Calculated properties

| Formula | Symmetry | Functional | Computed electronic band gap [eV] | expt. |
|---|---|---|---|---|
| Na2Ba2TeF4 | Cmmm | hybrid DFT (HSE06) | 3.70 | - |
| K2P2S6 | Immm | hybrid DFT (HSE06) | 2.72 | - |
| Ba2MgCdTe4 | Pmc21 | DD-RSH-CAM with spin-orbit coupling | 2.29 | - |
| ZrNI | I-4m2 | hybrid DFT (HSE06) | 2.14 | - |
| rhombohedral AlInBi2Se6 | R3m, rhombohedral | optB86b-vdW | 0.64 | - |
| cubic TiSe2O6 | Pa-3, cubic | DD-RSH-CAM with spin-orbit coupling | 5.90 | - |
| monoclinic Hg2LuNaO4 | P2/c, monoclinic | DFT (r2SCAN) | 2.41 | - |
| Ca2PdSiI | R3m | DFT (r2SCAN) | 0.00 | - |
| tetragonal MoMg2SrN4 | I-42m, tetragonal | hybrid DFT (HSE06) | 3.40 | - |
| cubic GaIrGe | F-43m, cubic | DFT-PBEsol | 0.00 | - |
| monoclinic TlNbO3 (thallium metaniobate) | C2/c, monoclinic | DFT (r2SCAN) | 1.20 | - |
| tetragonal HfBaN2 | P4/nmm, tetragonal | hybrid DFT (HSE06) | 2.28 | band gap 2.17 eV (polycrystal, optical absorption edge) |